Computed values

Task: estimate the r2SCAN result for the Y-Ru compound Y₅Ru (space group C2/m, #12).
Answer: atomic volume 29.0 Å³/atom

Q: What does r²SCAN+rVV10 give for PdPtTe (palladium platinum telluride) (space group P4/nmm, #129)?
A: The atomic volume is 18.7 Å³/atom.

Q: What does r2SCAN give for the Hf-Mo-Zn compound Hf₃MoZn₂ (space group P3̄m1, #164)?
A: The atomic volume is 18.0 Å³/atom.

Q: What does r²SCAN+rVV10 give for BaSbO₂Br (space group Cmcm, #63)?
A: The atomic volume is 21.8 Å³/atom.

Q: What does r2SCAN give for the Mn-Ru compound Mn₃Ru (space group P4/mmm, #123)?
A: The atomic volume is 13.9 Å³/atom.

Task: estimate the r²SCAN+rVV10 result for Sb₄O₅Br₂ (space group P2₁/c, #14).
Answer: atomic volume 20.5 Å³/atom
When Sb4O5Br2 (P21/c) is measured, the volume is 20.61 Å³/atom (293 K, diffraction).

Q: What does vdW-DF-cx give for antimony(III) phosphate (space group P2₁/c, #14)?
A: The atomic volume is 13.4 Å³/atom.

Task: estimate the r2SCAN result for TaV₂C (tantalum vanadium carbide) (space group Cmcm, #63).
Answer: atomic volume 12.6 Å³/atom